We ran SCAN on ZrNb₂ON₄ (#36) and found that its volume is 13.3 Å³/atom.
We ran HSE06 hybrid DFT on Cd₂In₆Sn₂AsP₉ (#1) and found that its calculated band gap is 1.19 eV.
We ran r2SCAN meta-GGA on Nb5VGa2 (P-4m2) and found that its formation energy is -0.23 eV/atom.
We ran HSE06 hybrid DFT on alpha-platinum dioxide (#164) and found that its calculated band gap is 2.91 eV. When PtO2 (P-3m1) is measured, the band gap is 1.8 eV (nanostructure, quoted from Jin et al.).